Calculated properties

r2SCAN run on orthorhombic perovskite rubidium niobate, V_O⁰ defect (next to 1 Nb), 30-atom cell finished: calculated widest band gap in the vicinity of the Fermi level = 2.366 eV, calculated occupied-unoccupied gap = 0.000 eV
HSE06@PBE run on magnesium germanium nitride (No. 156), O_i⁰ defect, under +1.6% of biaxial strain in the (0001) plane (on the ordered crystal's own axes), 36-atom cell finished: calculated widest band gap in the vicinity of the Fermi level = 1.484 eV, calculated occupied-unoccupied gap = 1.484 eV; vs measured: MgGeN2 (Pna21): band gap 4.28 eV (film, optical transmittance)
LDA run on Cd2SSe (No. 31), Se_S⁰ defect, 32-atom cell finished: calculated widest band gap in the vicinity of the Fermi level = 0.590 eV, calculated occupied-unoccupied gap = 0.590 eV
r²SCAN+D4 run on Al2PAs (No. 156) finished: calculated widest band gap in the vicinity of the Fermi level = 1.667 eV, calculated occupied-unoccupied gap = 1.667 eV
B3LYP run on MgCd2STe2 (I-4m2) finished: calculated widest band gap in the vicinity of the Fermi level = 2.344 eV, calculated occupied-unoccupied gap = 2.344 eV
HSE06@PBE run on Sn2SeS3, Sn_Se⁰ defect in a sheet, 36-atom cell finished: calculated widest band gap in the vicinity of the Fermi level = 1.154 eV, calculated occupied-unoccupied gap = 1.154 eV
PBE run on Ga2Al5P2As5 (No. 8), V_As⁰ defect (site 1 of 5), 42-atom cell (remark: doubtful: the moment doesn't fit the electron count, so bands are partly filled on this k-mesh) finished: calculated widest band gap in the vicinity of the Fermi level = 0.359 eV, calculated occupied-unoccupied gap = 0.000 eV
AM05 run on Ga2Al3NP4 (Cm) finished: calculated widest band gap in the vicinity of the Fermi level = 1.051 eV, calculated occupied-unoccupied gap = 1.051 eV
HSEsol run on carborundum (No. 156) finished: calculated widest band gap in the vicinity of the Fermi level = 2.606 eV, calculated occupied-unoccupied gap = 2.606 eV; vs measured: SiC (phase not stated): band gap 2.86 eV (single crystal, 300 K, optical absorption)
LDA+U run on NaCoZr2F11 (C2/m) finished: calculated widest band gap in the vicinity of the Fermi level = 2.822 eV, calculated occupied-unoccupied gap = 2.822 eV
PBEsol run on ZnTe (P6222) finished: calculated widest band gap in the vicinity of the Fermi level = 0.492 eV, calculated occupied-unoccupied gap = 0.492 eV; vs measured: ZnTe (sphalerite, F-43m): band gap 2.25 eV (at Γ)
MS2 run on Rb2Li2SeS (No. 11) finished: calculated widest band gap in the vicinity of the Fermi level = 3.165 eV, calculated occupied-unoccupied gap = 3.165 eV
r2SCAN run on CdZnSeTe (No. 8), Zn_Cd⁰ defect (site 2 of 3), 24-atom cell finished: calculated widest band gap in the vicinity of the Fermi level = 0.610 eV, calculated occupied-unoccupied gap = 0.610 eV
mBJ run on Mg2ZnSTe2 (P3m1), neutral Te vacancy (next to 4 Mg), 24-atom cell finished: calculated widest band gap in the vicinity of the Fermi level = 1.392 eV, calculated occupied-unoccupied gap = 1.392 eV
vdW-DF run on MgZn3O4 (No. 121) finished: calculated widest band gap in the vicinity of the Fermi level = 1.770 eV, calculated occupied-unoccupied gap = 1.770 eV; vs measured: Mg0.25Zn0.75O (alloy, wurtzite, P63mc): band gap 3.8 eV (film, 300 K, optical absorption)
PBEsol run on Ge3Si3N8 (No. 174), S_N defect (next to 3 Ge), 1 in 16 finished: calculated widest band gap in the vicinity of the Fermi level = 1.993 eV, calculated occupied-unoccupied gap = 0.000 eV
PBEsol run on Cd2HgS3 (No. 156), V_Cd⁰ defect (site 1 of 4), 36-atom cell finished: calculated widest band gap in the vicinity of the Fermi level = 0.390 eV, calculated occupied-unoccupied gap = 0.000 eV
r²SCAN0 run on Ge2SiN4 (I-42d) finished: calculated widest band gap in the vicinity of the Fermi level = 5.280 eV, calculated occupied-unoccupied gap = 5.280 eV
HSE06 run on AlBN2 (No. 8), Cd_Al defect, 12.5% Cd (remark: doubtful: a missing or small moment may come from starting with too little spin, or none) finished: calculated widest band gap in the vicinity of the Fermi level = 3.665 eV, calculated occupied-unoccupied gap = 0.000 eV, net spin magnetisation per cell = 0.000 μB, highest spin magnetic moment among all atomic sites = 0.000 μB
r2SCAN run on 3R-LaCuO2, Zn_Cu defect, 25% Zn finished: calculated widest band gap in the vicinity of the Fermi level = 2.044 eV, calculated occupied-unoccupied gap = 0.000 eV
r²SCAN0 run on CuAlSSe (Cm), neutral S-on-Se antisite, under -2.25% of biaxial strain in the (11-20) plane (on the ordered crystal's own axes), 36-atom cell finished: calculated widest band gap in the vicinity of the Fermi level = 1.806 eV, calculated occupied-unoccupied gap = 1.806 eV
PBE0@PBE run on LiNbO3-type lithium metatantalate finished: calculated widest band gap in the vicinity of the Fermi level = 6.348 eV, calculated occupied-unoccupied gap = 6.348 eV; vs measured: band gap 4.53 eV (powder, diffuse reflectance)
HSE06 run on aluminium oxide (No. 160) finished: calculated widest band gap in the vicinity of the Fermi level = 6.043 eV, calculated occupied-unoccupied gap = 6.043 eV; vs measured: Al2O3 (R-3c): band gap 9.0 eV
PBE run on Na2MgSiO4 (No. 7), V_Na⁰ defect (site 2 of 2), 32-atom cell finished: calculated widest band gap in the vicinity of the Fermi level = 3.813 eV, calculated occupied-unoccupied gap = 0.000 eV